DFT results

Ga<sub>3</sub>Tl<sub>3</sub>S<sub>3</sub>Te<sub>2</sub>Se in No. 157
functional: HSEsol+SOC
remark: doubtful: so small a gap may close between the k-points
calculated band-gap energy: 0.04 eV

ordered Mg<sub>0.5</sub>Cd<sub>0.5</sub>Ga<sub>2</sub>O<sub>4</sub> in No. 216
functional: PET-MAD-S 1.6 (machine-learned potential)
polycrystalline longitudinal sound velocity: 6.676 km s⁻¹
transverse acoustic velocity v<sub>T</sub> in polycrystalline form: 3.292 km s⁻¹
Debye temperature from elastic constants: 496.0 K

AlPd<sub>2</sub>Y in No. 194, at 3 GPa
functional: PBEsol
density of electronic states g(E) within roughly 0.2 eV on either side of the Fermi level: 0.550 states/eV per atom

InSc<sub>2</sub>Mg in No. 47
functional: HSE12s
mean atomic volume: 22.8 Å^3/atom

δ-WN in No. 187
functional: vdW-DF3-opt2
mean atomic volume: 10.2 Å^3/atom
lab value: volume = 10.23 Å³/atom (diffraction)

BaGeF6 in Fm-3m, on the lattice of BaSnF6
functional: revTPSS
calculated E<sub>g</sub>^dir: 6.138 eV

SnHfSi<sub>2</sub>CGe<sub>3</sub> in No. 8
functional: r²SCAN
lowest zone-center optical phonon frequency (negative if imaginary): 48.77 cm⁻¹

Al<sub>3</sub>Rh in No. 63
functional: PBEsol
Debye temperature from elastic constants: 457.9 K